Simulation summary

| formula | symmetry | system | method | remark | result | observed |
|---|---|---|---|---|---|---|
| Na2PbSe2O8 | R-3m | - | DFT (PBEsol) | - | electron band mass 0.57 m_0 | - |
| La2InGe | Fm-3m | - | rMS-RPBEl | - | formation energy -0.57 eV/atom | - |
| W3Cr5 | P4/mmm | - | HSE06 hybrid DFT | without LO-TO splitting | highest optical phonon frequency at Γ 374 cm-1 | - |
| YHfB4 | P6/mmm | - | DFT (PBEsol) | - | minimum optical phonon frequency ω_min at the Γ point (imaginary modes negative) 172.6 cm-1; ρph(300 K) in the ab plane 6.840 μΩ-cm; λep 0.254; electron mean free path (EMFP) at 300 K 17.41 nm | - |
| KHfF5 | Immm | - | r2SCAN meta-GGA | - | calculated minimum vertical band gap 7.528 eV | - |
| ordered Cs0.5Rb0.5F | P4/mmm | - | PET-MAD-S 1.6+D3(BJ) (machine-learned potential) | - | incompressibility 35 GPa | - |
| Zr2Ta2CN | P2/m | - | SevenNet-0 (machine-learned potential) | - | minimum optical phonon frequency ω_min at the Γ point (imaginary modes negative) 98.43 cm-1 | - |
| ordered Ga0.25Al0.75P0.5Sb0.5 | R3m | - | DFT-LDA | - | cell volume per atom 24.3 Å³ per atom | - |
| L12 ZnPt3 | - | - | r2SCAN meta-GGA | without LO-TO splitting | highest optical phonon frequency at Γ 194 cm-1 | - |
| Sc2NiAl | P4/mmm | - | vdW-DF2 | without LO-TO splitting | highest optical phonon frequency at Γ 261 cm-1 | - |
| CaLa2Ir | R3m | - | AM05 | - | density of electronic states g(E) within roughly 0.2 eV on either side of the Fermi level 1.047 states/eV per atom; average Fermi velocity 2.950 10⁵ m/s | - |
| GaSbAs2 | R-3m | in the unit cell of GaAlAs2 | r2SCAN meta-GGA | - | density of electronic states g(E) within roughly 0.2 eV on either side of the Fermi level 0.272 states/eV per atom; average Fermi velocity 13.89 10⁵ m/s; Drude ħω_p (rms average over x, y and z) 9.069 eV; intraband plasma frequency ωp (E ∥ ab) 8.917 eV; Drude plasma frequency for light polarized along c 9.367 eV; bulk resistivity × MFP, directional mean 9.139 10⁻¹⁶ Ω m² | - |
| Au3Zn | P-6m2 | - | rMS-RPBEl | - | cell volume per atom 16.4 Å³ per atom | Au3Zn (Cmce): volume 16.26 Å³/atom (diffraction) |
| BaScCuSe3 | Cmcm | - | DFT (PBEsol) | doubtful | average high-frequency dielectric constant 9.215; isotropic average of the lattice thermal conductivity tensor at 300 K 2.408 W/(m K); average κL at 300 K (isotopically pure) 2.432 W/(m K); direction-averaged n(0) 3.036 | - |
| TiMnGa | I4mm | - | HSE06 hybrid DFT | without LO-TO splitting | highest optical phonon frequency at Γ 346 cm-1 | - |
| ZrSiGe2O8 | Immm | at 5 GPa | DFT (PBEsol) | - | minimum optical phonon frequency ω_min at the Γ point (imaginary modes negative) -91.20 cm-1 | - |
| BaCuSi2 | R-3m | - | DFT-LDA | - | calculated band-gap energy 0.00 eV | - |
| Cs2ThBr6 | P-3m1 | - | r2SCAN+D4 | - | formation energy -2.27 eV/atom | - |
| Ag3PS4 (silver tetrathiophosphate) | Pmn21 | (001) in-plane biaxial strain of +0.5% | DFT (PBEsol) | - | minimum optical phonon frequency ω_min at the Γ point (imaginary modes negative) 27.81 cm-1 | - |
| SrGeF6 (strontium hexafluorogermanate) | Fm-3m | (111) in-plane biaxial strain of -1.2% | DFT (PBEsol) | - | E_strain 0.611 meV atom⁻¹; mean in-plane stress (negative in compression) -0.435 GPa | - |
| ordered Cs0.5K0.5InO | Cm | - | HSE06 hybrid DFT | - | formation energy -1.05 eV/atom | - |
| cubic gallium(III) nitride | - | +3% shear, axes [110] and [001] | DFT (PBEsol) | - | static dielectric constant ε0 10.5 | unstrained GaN (zincblende, F-43m): static permittivity 9.4 (300 K) |
| Na2TlGaSe6 | Cm | - | DFT (PBEsol) | - | cell volume per atom 25.3 Å³ per atom | - |
| Ba3V2O8 | R-3m | -1.5% biaxial strain in the (0001) plane | DFT (PBEsol) | - | minimum optical phonon frequency ω_min at the Γ point (imaginary modes negative) 39.01 cm-1; average high-frequency dielectric constant 4.077; direction-averaged n(0) 2.019; optical anisotropy Δn (ne − no) 0.010 | - |
| MnPt2Ga | P4/mmm | - | HSE06 hybrid DFT | not the ground state | formation energy -0.81 eV/atom | - |
| MgYPtGe2 | I-4m2 | - | HSE06 hybrid DFT | - | cell volume per atom 18.6 Å³ per atom | - |
| In2SnGeS4 | P2/m | - | HSE06 hybrid DFT | - | incompressibility 62 GPa | - |
| BaLi2AlS4 | I222 | - | PET-OMAD-S (machine-learned potential) | without LO-TO splitting | highest optical phonon frequency at Γ 419 cm-1 | - |
| α-Sn | Fd-3m | +1.6% uniaxial strain along [001] | HSE03 | - | calculated band-gap energy 0.00 eV | unstrained Sn (α, Fd-3m): band gap 0.0 eV (0 K) |
| ordered In0.5Ga0.5AlO3 | R-3 | -0.5% axial strain in the [0001] direction | r2SCAN meta-GGA | - | E_strain 0.225 meV atom⁻¹; uniaxial normal stress (compression negative) -1.380 GPa | - |
| BeOsSn | I4mm | - | N12 | without LO-TO splitting | highest optical phonon frequency at Γ 460 cm-1 | - |
| BaScSn | P4/nmm | - | DFT (PBEsol) | - | cell volume per atom 32.8 Å³ per atom | - |